{"formula": "LiHg2BSe4", "sg": "I-4", "xc": "optB88-vdW", "calculated VBM–CBM gap [eV]": 0.65}
{"formula": "AlBAsSb", "sg": "Pmm2", "case": "+4.5% uniaxial strain along [001]", "xc": "r2SCAN meta-GGA", "calculated VBM–CBM gap [eV]": 0.00}
{"formula": "Mg2CdZnTe4", "sg": "P-4m2", "case": "+1% isotropic strain within the (110) plane", "xc": "N12-SX", "calculated VBM–CBM gap [eV]": 2.37}
{"formula": "CrB-type YGe", "experiment": "band gap = 0 eV (metallic, no gap)", "xc": "AM05", "calculated VBM–CBM gap [eV]": 0.00}
{"formula": "Mo2BC (molybdenum borocarbide)", "sg": "Amm2", "experiment": "Mo2BC (Cmcm): band gap = 0 eV (a metal, no gap)", "xc": "DFT (PBEsol)", "calculated VBM–CBM gap [eV]": 0.00}
{"formula": "SrSnO3", "sg": "Cmcm", "experiment": "SrSnO3 (Pnma): optical gap = 4.1 eV (roughly, an indirect gap, at an unstated temperature)", "xc": "SCAN", "calculated VBM–CBM gap [eV]": 3.03}
{"formula": "CaIrAs", "sg": "P-6m2", "xc": "rMS-RPBEl", "calculated VBM–CBM gap [eV]": 0.00}
{"formula": "SiGe", "sg": "Pmma", "experiment": "Si0.5Ge0.5 (alloy, amorphous): optical gap = 1.45 eV (film, hydrogenated a-Si,Ge:H, about 50 at.% Ge, glow discharge, Tauc plot)", "xc": "HSE06 hybrid DFT", "calculated VBM–CBM gap [eV]": 0.94}
{"formula": "Ni3Cu2Ge", "sg": "Cmmm", "xc": "DFT (PBEsol)", "calculated VBM–CBM gap [eV]": 0.00}
{"formula": "Mg2AuRh", "sg": "Fm-3m", "xc": "HSEsol+SOC", "calculated VBM–CBM gap [eV]": 0.00}
{"formula": "PbHgSeTe", "sg": "Cm", "xc": "HISS", "calculated VBM–CBM gap [eV]": 0.80}
{"formula": "MoZrTa2Si2", "sg": "Fmm2", "xc": "HSE06 hybrid DFT", "calculated VBM–CBM gap [eV]": 0.00}
{"formula": "Rh4Bi4Se3S", "sg": "R3", "case": "+1.6% uniaxial strain along [11-20], other dimensions held", "xc": "HISS+SOC", "calculated VBM–CBM gap [eV]": 0.74}
{"formula": "HfTi2S6", "sg": "P-31m", "case": "-1% isotropic strain within the (0001) plane", "xc": "B1WC", "calculated VBM–CBM gap [eV]": 0.99}
{"formula": "Na3PSe4 (sodium tetraselenophosphate)", "sg": "Pmn21", "xc": "DFT-LDA", "calculated VBM–CBM gap [eV]": 1.70}
{"formula": "BeZnSi2P4", "sg": "I-4", "xc": "LC-ωPBE", "calculated VBM–CBM gap [eV]": 6.31}